{"compound": "KV₃O₅ (potassium vanadium oxide)", "space_group": "P2₁, #4", "method": "r2SCAN+U", "volume [Å³/atom]": 12}
{"compound": "Rb₂Ni₃O₄ (rubidium nickel oxide)", "space_group": "R-3m, #166", "method": "r2SCAN+rVV10", "volume [Å³/atom]": 15}
{"compound": "Ba2CoWO6", "space_group": "Fm-3m", "method": "DFT (r2SCAN)", "volume [Å³/atom]": 13, "measured": "volume 13.30 Å³/atom (diffraction)"}
{"compound": "Ag2CdI4", "space_group": "I-4", "method": "r2SCAN+rVV10", "volume [Å³/atom]": 36}
{"compound": "ZrCrGe (zirconium chromium germanide)", "space_group": "Pnma, #62", "method": "DFT (PBE)", "volume [Å³/atom]": 17}
{"compound": "NiMn₂FeO₆ (nickel manganese iron oxide)", "space_group": "R3, #146", "method": "DFT (r2SCAN)", "volume [Å³/atom]": 10}
{"compound": "Sr₅Cr₃Os₃O₁₇ (strontium chromium osmium oxide)", "space_group": "Cm, #8", "method": "DFT (r2SCAN)", "volume [Å³/atom]": 13}
{"compound": "LaEuHf₃N₅ (lanthanum europium hafnium nitride)", "space_group": "R3m, #160", "method": "DFT (r2SCAN)", "volume [Å³/atom]": 14}
{"compound": "ZrFe₂P₂ (zirconium iron phosphide)", "space_group": "Pnma, #62", "method": "DFT (r2SCAN)", "volume [Å³/atom]": 13}
{"compound": "cobalt(II) niobate", "space_group": "C2/c, #15", "method": "r2SCAN+U", "volume [Å³/atom]": 12, "measured": "CoNb2O6 (Pbcn): volume 11.32 Å³/atom (diffraction)"}
{"compound": "Cs₄K₂Ni₂O₇ (cesium potassium nickel oxide)", "space_group": "C2/m, #12", "method": "r2SCAN+rVV10", "volume [Å³/atom]": 20}
{"compound": "(ClO₂)BF₄", "space_group": "Cc, #9", "method": "r2SCAN+rVV10", "volume [Å³/atom]": 12, "measured": "volume 14.11 Å³/atom (diffraction)"}
{"compound": "Mg₂VB₆ (magnesium vanadium boride)", "space_group": "P6/mmm, #191", "method": "DFT (PBE)", "volume [Å³/atom]": 9}
{"compound": "Ni₂MnTeO₆", "space_group": "R3, #146", "method": "r2SCAN+U", "volume [Å³/atom]": 11}
{"compound": "MnPdGe (manganese palladium germanide)", "space_group": "P4/nmm, #129", "method": "DFT (r2SCAN)", "volume [Å³/atom]": 16, "measured": "MnPdGe (P-62m): volume 15.17 Å³/atom (diffraction)"}
{"compound": "Ca₃O(OH)₄", "space_group": "P-3m1, #164", "method": "r2SCAN+rVV10", "volume [Å³/atom]": 11}
{"compound": "LiCrH₂O", "space_group": "Imm2, #44", "method": "DFT (r2SCAN)", "volume [Å³/atom]": 9}
{"compound": "VCrH4", "space_group": "I41/amd", "method": "DFT (r2SCAN)", "volume [Å³/atom]": 6}
{"compound": "BaBi₂F₈ (barium bismuth fluoride)", "space_group": "C2/m, #12", "method": "hybrid DFT (HSE06)", "volume [Å³/atom]": 15}
{"compound": "CrSnO4", "space_group": "C2/m", "method": "r2SCAN+U", "volume [Å³/atom]": 11}
{"compound": "RbKFe2O4", "space_group": "P21", "method": "DFT (r2SCAN)", "volume [Å³/atom]": 16}
{"compound": "tetragonal lanthanum oxide fluoride", "space_group": "P4/nmm, #129", "method": "hybrid DFT (HSE06)", "volume [Å³/atom]": 16, "measured": "volume 16.32 Å³/atom (diffraction)"}
{"compound": "Cs₃Li₂F₅ (cesium lithium fluoride)", "space_group": "I2₁3, #199", "method": "DFT (r2SCAN)", "volume [Å³/atom]": 20}
{"compound": "Li₂BaSnS₄ (lithium barium tin sulfide)", "space_group": "I-42m, #121", "method": "r2SCANh", "volume [Å³/atom]": 24}